Simulation summary

crystal, symmetry, system, lab value, functional, result
OsGa, Pm-3m, -, -, PBE, ΔH_f 0.12 eV per atom
CaBe2As2, P-3m1, -, -, r2SCAN+rVV10, atomic volume 17.5 Å3/atom
GdMoN2S, "Cmcm, orthorhombic", -, -, PBE, ΔH_f -1.11 eV per atom
"chromium(II,III) fluoride", "C2/c, monoclinic", -, -, r2SCAN+U, density 3.70 g/cm^3; decomposition energy ΔE_d (compound minus competing phases) 10 meV per atom
Li2MgF4, "R3m, rhombohedral", -, -, r²SCAN, net magnetic moment μ 0.00 μ_B/atom
Li3Mg2OsO6, "Fddd, orthorhombic", -, -, r²SCAN, computed direct band gap 1.59 eV
HfH2(BH4), "Pban, orthorhombic", -, -, r2SCAN+D4, atomic volume 6.8 Å3/atom
tin(IV) fluoride, "P4/mbm, tetragonal", -, SnF4 (I4/mmm): volume = 13.01 Å³/atom (diffraction), r2SCAN+rVV10, atomic volume 20.9 Å3/atom
MnCu3Ge2, "P-3m1, trigonal", -, -, r2SCAN+rVV10, ΔH_f 0.02 eV per atom
Ac2Pt3Si, P6/mmm, -, -, PBEsol, ΔH_f -1.05 eV per atom
Nd2Mg2Ru, "I4/mmm, tetragonal", -, -, PBE, atomic volume 25.6 Å3/atom
"iron(II,III) oxide", "I212121, orthorhombic", -, Fe3O4 (Fd-3m): density = 5.18 g/cm³ (298 K), r2SCAN+U, density 5.08 g/cm^3; decomposition energy ΔE_d (compound minus competing phases) 16 meV per atom
LaRuCdH6, "F-43m, cubic", -, -, r²SCAN, ΔH_f -0.33 eV per atom
CrMnBe4, "F-43m, cubic", -, -, r²SCAN, atomic volume 9.2 Å3/atom
NaInTe2, "I4/mcm, tetragonal", -, -, r2SCANh, computed direct band gap 1.70 eV; density 5.14 g/cm^3
LiZn2AlSe4, "I-42m, tetragonal", -, -, r2SCAN+rVV10, ΔH_f -1.03 eV per atom
LiBiSe2, "R-3m, rhombohedral", -, -, r2SCAN+D4, density 6.49 g/cm^3; decomposition energy ΔE_d (compound minus competing phases) -17 meV per atom
Na4Fe3O8, "P212121, orthorhombic", -, -, r2SCAN+U, density 3.75 g/cm^3; decomposition energy ΔE_d (compound minus competing phases) 64 meV per atom
Ba2RhIrN2, "C2/m, monoclinic", -, -, HSE06, computed direct band gap 0.22 eV
lead fluoride, "P4/nmm, tetragonal", compare: structure, PbF2 (Fm-3m): volume = 17.38 Å³/atom (diffraction); PbF2 (phase not stated): formation enthalpy = -159.5 kcal/mol (298 K), LDA, V_0 (LDA) 14.67 Å3/atom; LDA formation energy -2.482 eV per atom
dolomite-type MgSn(BO3)2, -, -, volume = 9.55 Å³/atom (diffraction), PBE, atomic volume 9.9 Å3/atom
Pb7Th3Si6O25, "P3, trigonal", start: r²SCAN, -, GW (G0W0 from r2SCAN), computed band gap E_g 4.52 eV
Fe(OH)2Cl, "P-421m, tetragonal", -, -, r²SCAN, ΔH_f -1.19 eV per atom
potassium triborate, "P21/c, monoclinic", -, -, r2SCAN+rVV10, atomic volume 10.8 Å3/atom
rubidium hexaiodopalladate, "I4/m, tetragonal", -, Rb2PdI6 (Fm-3m): volume = 38.87 Å³/atom (diffraction), HSEsol, atomic volume 38.0 Å3/atom
ScTiSiP, "Cmcm, orthorhombic", -, -, r²SCAN, ΔH_f -1.19 eV per atom
Na2H2S3O10F2, C2, -, -, DD-r2SCANH, computed band gap E_g 11.37 eV
Sr3Lu2O2F8, "C2/m, monoclinic", -, -, r²SCAN, ΔH_f -4.16 eV per atom
MnPdF4, "P2/c, monoclinic", -, -, r2SCAN+U, atomic volume 13.3 Å3/atom
K4MgSb2, "R-3m, rhombohedral", -, -, PBE, computed direct band gap 0.69 eV
(C6H8O2)(Cl2), "P-1, triclinic", -, -, r2SCAN+D4, computed direct band gap 2.66 eV
CaCu5-type ThFe5, -, -, volume = 15.34 Å³/atom (diffraction), r²SCAN, atomic volume 15.3 Å3/atom